DFT results

Within HSE06@PBE, tetragonal lithium aluminate (LiAlO₂) in P4₁2₁2 is found to have a calculated smallest direct gap of 6.319 eV. Within DFT (LDA), an orthorhombic Al₂InSbAs₂(100) slab in Imm2 (8.4 Å thick film) is found to have a calculated smallest direct gap of 1.130 eV. Within DFT-PBEsol, a (001) slab of tantalum(V) nitride (Ta₃N₅) (slab thickness of about 10 Å) is found to have a calculated smallest direct gap of 1.326 eV. A sheet of Ge2SSe in Pmc21 (1 layer) was studied in DFT (LDA), where its calculated smallest direct gap equals 1.405 eV. In experiments on bulk Ge2SSe (alloy, Pnma), the smallest direct gap is 1.38 eV (polarised absorption and photoreflectance). Within HSE06@PBE, the (11-20) surface of Ga2AlP3 in P3m1 (7.8 Å film) is found to have a calculated smallest direct gap of 2.338 eV. Within DFT (LDA), a sheet of ZrSnS4 in P2/m (2 layers) (remark: doubtful: the gap is so narrow that the bands may be crossed or inverted) is found to have a calculated smallest direct gap of 0.719 eV. A (001) slab of cubic tin disulfide (SnS₂) in Fd3̄m (10.4 Å thick film) was studied in PBE+D3, where its calculated smallest direct gap equals 0.964 eV. In experiments on bulk SnS2 (CdI2 type, P-3m1), the smallest direct gap is 2.88 eV (single crystal, forbidden direct transitions, optical absorption). a chalcopyrite copper aluminum ditelluride(110) slab (10.8 Å thick film) was studied in hybrid DFT (HSE06), where its calculated smallest direct gap equals 2.068 eV. Experiment gives bulk CuAlTe2 (I-42d) a band gap of 2.06 eV. Ge2Sb4SeTe7 in Cm was studied in rev-vdW-DF2, where its calculated smallest direct gap equals 0.310 eV. Within GLLB-SC, tetragonal ordered Ge₀.₅Si₀.₅O₂ in I4₁md is found to have a calculated smallest direct gap of 4.854 eV. SrCaPBr in P4/mmm was studied in hybrid DFT (HSE06), where its calculated smallest direct gap equals 0.530 eV. a tetragonal SnMg₂SiN₄(100) slab in I4̄ (11.8 Å thick film) was studied in DFT-PBEsol, where its calculated smallest direct gap equals 0.224 eV. Within HSE06+D3(BJ), a rhombohedral GaAgSbCl(112̄0) slab in R3m (6.5 Å thick film) is found to have a calculated smallest direct gap of 1.833 eV. GaAlN2 in P3m1 was studied in HSE06@PBE, where its calculated smallest direct gap equals 4.220 eV. Within DFT-PBEsol, the (100) surface of InGaAl2N4 in I-4 (6.8 Å film) is found to have a calculated smallest direct gap of 0.452 eV. a rhombohedral Al₂GaIn₂P₅(112̄0) slab in R3m (6.0 Å thick film) was studied in HSE06+D3(BJ), where its calculated smallest direct gap equals 1.346 eV.